Computed values

Compound	Symmetry	Case	Theory	Theoretical smallest direct gap [eV]	observed
Ga2AlN3	P6_3mc	-	GW (G0W0@PBE)	3.850	Ga2AlN3 (alloy, P63mc): band gap 4.09 eV (film, photoluminescence peak)
Sn3CdO4	P4mm	-	PBE+rVV10L	1.267	-
ordered Ge0.25Si0.75O2	P3	uniaxially strained by -0.8% along [0001]	GGA-PBEsol	4.760	-
ordered MoS0.25Se1.75	Cm	uniaxially strained by +1.6% along [010]	LDA	1.157	-
Cs2NaAlF6	Fm-3m	-	GGA-PBE	6.703	-
HP3-SiS2	-	-	GW (G0W0@PBE)	4.189	-
ordered Mg0.25Zn0.75O	Cm	+5.4% shear, axes [010] and [100]	r²SCAN	1.747	Mg0.25Zn0.75O (alloy, wurtzite, P63mc): band gap 3.8 eV (film, 300 K, optical absorption)
Pt4S4SeTe3	R3m	on the lattice of Sn4S4SeTe3	GGA-PBE	0.752	-